Calculated properties

| compound | space group | system | theory | remark | result | lab value |
|---|---|---|---|---|---|---|
| CsK2F3 | P-3m1 | - | PET-MAD-S 1.6+D3(BJ) (machine-learned potential) | - | bulk modulus B_0 33 GPa | - |
| PtCoO2 | R-3m | -1.5% biaxial strain in the (10-10) plane | HSE06 | - | calculated band gap 0.00 eV | unstrained PtCoO2 (delafossite 3R, R-3m): band gap = 0 eV (metallic, no gap) |
| SrPdSb | P6₃/mmc, hexagonal | - | PBEsol | - | C33 64.07 GPa; C44 24.82 GPa; Poisson's ratio from the Hill-averaged bulk and shear moduli 0.318; isotropic aggregate V_P 3.790 km s⁻¹; transverse wave speed c_T in a polycrystalline solid 1.960 km s⁻¹; Θ_D (elastic) 219.0 K | - |
| Mg₄La₂Zn₃Hg | Amm2, orthorhombic | - | PBEsol | - | near-Fermi-level density of states (DOS, window half-width ≈ 0.4 eV) 0.770 states/eV per atom; largest normal-mode wavenumber at the simulation cell's Brillouin-zone center 269.4 cm^-1 | - |
| Zr₆In₃C₂As | Cm, monoclinic | - | MACE-MPA-0 (machine-learned potential) | - | arithmetic mean of the Voigt and Reuss shear moduli 51.80 GPa; Young's modulus (Voigt–Reuss–Hill average) 133.8 GPa; largest normal-mode wavenumber at the simulation cell's Brillouin-zone center 422.0 cm^-1; formation energy referenced to the R3m phases of Zr₂InAs and Zr₂InC 53.4 meV per atom; Poisson's ratio from the Hill-averaged bulk and shear moduli 0.292; isotropic aggregate V_P 5.036 km s⁻¹ | - |
| SrS3 | Pc | - | PBEsol | - | bulk modulus B_0 36 GPa | - |
| CdZn₃Te₄ | P-43m, cubic | fixed PbZn₃Te₄ cell | r2SCAN | without LO-TO splitting | highest phonon wavenumber at q = 0 (without LO–TO splitting) 153 cm^-1 | - |
| Cu2SiS3 | Imm2 | - | WC | - | cell volume per atom 17.4 A^3/atom | - |
| ScNbGe | P4/nmm, tetragonal | - | OFR2 | - | near-Fermi-level density of states (DOS, window half-width ≈ 0.2 eV) 0.993 states/eV per atom | - |
| Fr₃Cs₃H₂F₄ | C2/m, monoclinic | - | PBEsol | - | cell volume per atom 28.5 A^3/atom | - |
| AgGaTe₂ | I-42d, tetragonal | - | PET-OMat-S (machine-learned potential) | - | softest optical mode frequency at q = 0 (negative if unstable) 28.74 cm^-1 | - |
| MgZn₄SeTe₄ | Imm2, orthorhombic | - | PBEsol | - | cell volume per atom 27.7 A^3/atom | - |
| Ti4Zn | I4/mmm | +2.4% biaxial strain in the (100) plane | r2SCAN | - | c lattice constant 20.39 Å; ρ_calc 5.008 g/cc; mean nearest-neighbour distance 2.826 Å; smallest first-neighbour distance of zinc 2.824 Å; maximum first-shell Zn–neighbour separation r_max 2.953 Å; strain along the (100) plane normal -1.902 % | - |
| ZnCdAt4 | I-4 | 1 + 1 superlattice | HSE06 | - | calculated band gap 2.59 eV | - |
| TiRhAs | F-43m, cubic | uniaxial strain ∥ [111]: +1% | MACE-MPA-0 (machine-learned potential) | - | cell volume per atom 17.3 A^3/atom | unstrained TiRhAs (Pnma): volume = 14.88 Å³/atom (diffraction) |
| Ca₃Sn₂PbTe₆ | C2/m, monoclinic | - | optB88-vdW | - | cell volume per atom 33.0 A^3/atom | - |
| ZnPbAsSb | Cc, monoclinic | - | PBEsol | - | softest optical mode frequency at q = 0 (negative if unstable) 37.73 cm^-1 | - |
| Mo₄C₃Si | Pmm2, orthorhombic | - | PBEsol | - | cell volume per atom 11.3 A^3/atom | - |
| LaNiGe | P4/nmm, tetragonal | fixed LaRuGe cell | PBEsol | - | out-of-plane (c-axis) ρλ product 29.51 10⁻¹⁶ Ω m² | - |
| Cu₄Ni | C2/m, monoclinic | - | rev-vdW-DF2 | doubtful: it includes the strain energy of another functional's geometry | enthalpy of formation 0.01 eV/atom | - |
| V5Cr | P4/mmm | - | r2SCAN | - | ρ_calc 6.587 g/cc; mean nearest-neighbour distance 2.537 Å; a-axis length 2.946 Å; c lattice constant 8.908 Å; mean radius of the first coordination shell around the vanadium site 2.710 Å | - |
| MgCd2BeTe4 | Pm | - | PBEsol | - | enthalpy of formation -0.44 eV/atom | - |
| MgZn2SeTe2 | Imm2 | +2.25% shear strain between [100] and [010] | HSE06 | - | calculated band gap 2.53 eV | - |
| SbCrF₆ | R-3, rhombohedral | - | PBEsol | - | bulk modulus B_0 13 GPa | - |